| compound | space group | case | theory | remark | result | measured |
|---|---|---|---|---|---|---|
| tetragonal SrHfO₃ | - | - | HSE06@PBE | - | computed band gap 5.9 eV | SrHfO3 (cubic perovskite, Pm-3m): band gap 6.1 eV |
| monoclinic TiPtS₂Se₂ | P2/m | cell parameters taken from SnPtS₂Se₂ | PBE+D3(BJ) | without LO-TO splitting | highest-frequency Γ mode without LO–TO splitting 286 cm^-1 | - |
| CoNi3 | Cmmm | -1% biaxial strain in the (001) plane | DFT-PBEsol | - | cell volume per atom 10 Å^3/atom | - |
| matlockite (PbFCl) | - | under biaxial strain of -3% in the (100) plane | GW (G0W0 from PBE) | - | computed band gap 5.1 eV | unstrained PbFCl (P4/nmm): band gap 5.2 eV (single crystal, reflection spectroscopy) |
| orthorhombic Cd₄SeTe₃ | Pmm2 | - | DFT (LDA) | - | cell volume per atom 32 Å^3/atom | - |
| hexagonal WSTe | P-6m2 | - | DFT-PBEsol | doubtful: it includes the strain energy of another functional's geometry | ΔHf -0.4 eV atom⁻¹ | - |
| triclinic SiGeO₄ | P1 | at a pressure of 4 GPa | DFT-r2SCAN | - | lattice parameter along the a axis 4.683 Å; length of lattice vector c 5.791 Å; ρ 3.271 g cm⁻³; average distance from each atom to its closest neighbor 1.645 Å; shortest bond length from Si to its first coordination sphere 1.607 Å; maximum first-shell Si–neighbour separation r_max 1.636 Å | - |
| monoclinic In₂ScAlN₄ | Pm | - | HSEsol | - | computed band gap 2.0 eV | - |
| rhombohedral LaIr₃ | R-3m | under biaxial strain of -1.6% in the (0001) plane | optB88-vdW | doubtful: the average over energy may be far from the value at the Fermi level itself, and can even change the other way | density of states within about 0.4 eV of the Fermi energy 0.848 states/eV per atom | - |
| trigonal Mo₂STe₃ | P-3m1 | - | rev-vdW-DF2 | - | cell volume per atom 23 Å^3/atom | - |
| monoclinic Si₇C₄Ge₃ | Cm | +3% [001] uniaxial strain, lateral dimensions fixed | DFT-PBE | - | density of states within about 0.4 eV of the Fermi energy 0.134 states/eV per atom; energy difference ΔE with respect to the unstrained lattice 7.616 meV atom⁻¹; axial stress under uniaxial loading (tensile positive) 6.074 GPa | - |
| AlSc4N5 | R-3m | - | DFT-PBE | - | bulk modulus B0 206 GPa | - |
| Hf2Ti2CN3 | R3m | - | PET-OMAD-S (machine-learned potential) | - | cell volume per atom 11 Å^3/atom | - |
| B2 MnHg | - | - | RPBE | - | density of states within about 0.4 eV of the Fermi energy 0.595 states/eV per atom; max. atomic spin moment ms 3.814 μB | ordered moment 3.7 μB (powder, for Mn, neutron diffraction) |
| orthorhombic ZrNbO₄ | Pmmn | - | DFT-r2SCAN | - | computed band gap 0.0 eV | - |
| orthorhombic VNBr | Cmmm | - | PET-OMat-S (machine-learned potential) | - | lowest q = 0 optical phonon frequency ν_opt (minus sign if imaginary) -455.0 cm^-1 | - |
| monoclinic CrHfCN | Cm | - | DFT-PBEsol | - | computed band gap 0.0 eV | - |
| tetragonal TaTiC₂ | P4/mmm | +2.4% uniaxial deformation along [100] | SCAN | - | computed band gap 0.0 eV | - |
| GeSe | - | two-dimensional structure | DFT-PBE | - | EA 3.7 eV | - |
| orthorhombic In₂GaAs₃ | C222₁ | - | DFT-PBE | - | cell volume per atom 28 Å^3/atom | - |
| orthorhombic PtNiSi₂ | Pmn2₁ | - | LAK | - | density of states within about 0.2 eV of the Fermi energy 0.247 states/eV per atom | - |
| monoclinic CrPS₃ | C2/m | - | DFT (LDA) | - | density of states within about 0.2 eV of the Fermi energy 0.372 states/eV per atom; spin polarization near EF -16.31 %; max. atomic spin moment ms 2.702 μB | - |
| orthorhombic Ge₅Si₃ | Pmm2 | +1.5% uniaxial deformation along [100] | MACE-MPA-0 (machine-learned potential) | - | energy difference ΔE with respect to the unstrained lattice 1.735 meV atom⁻¹; axial stress under uniaxial loading (tensile positive) 1.663 GPa | - |
| rock-salt TlCl | Fm-3m | on the lattice of KCl | DFT-PBEsol | without LO-TO splitting | highest-frequency Γ mode without LO–TO splitting 90 cm^-1 | unstrained TlCl (Pm-3m): zone-centre TO phonon 63 cm⁻¹ (infrared reflectivity oscillator fit) |
| tetragonal BaTiO₃ | - | - | rigid-ion Morse (force field) | doubtful; without LO-TO splitting | highest-frequency Γ mode without LO–TO splitting 644 cm^-1 | highest zone-centre phonon 515 cm⁻¹ (single crystal, Raman) |
| perovskite KNiF₃ | - | - | DFT-PBE | - | cell volume per atom 13 Å^3/atom | - |
| trigonal ScGaN₂ | P3m1 | under biaxial strain of -2% in the (11-20) plane | DFT-PBE | - | static k value 13 | - |
| tetragonal Cu₃Au₅ | I4/mmm | -1.6% uniaxial deformation along [110] | DFT-PBEsol | - | density of states within about 0.2 eV of the Fermi energy 0.282 states/eV per atom; energy difference ΔE with respect to the unstrained lattice 0.832 meV atom⁻¹; axial stress under uniaxial loading (tensile positive) -1.044 GPa | - |
| orthorhombic CoNiCuAl₃ | Cmcm | - | PET-OMAD-S (machine-learned potential) | - | cell volume per atom 12 Å^3/atom | - |
| rhombohedral Ni₃Cu₃In₂ | R-3m | - | PET-OMat-S (machine-learned potential) | - | lowest q = 0 optical phonon frequency ν_opt (minus sign if imaginary) 56.10 cm^-1 | - |
| hexagonal La₂O₃ | P-3m1 | under biaxial strain of +3% in the (0001) plane | PBE+D3(BJ) | - | cell volume per atom 17 Å^3/atom | unstrained La2O3 (Ia-3): volume 18.62 Å³/atom (diffraction) |
| WMoO6 | P4/nmm | at 2.5 GPa | PET-MAD-S 1.6 (machine-learned potential) | - | cell volume per atom 14 Å^3/atom | - |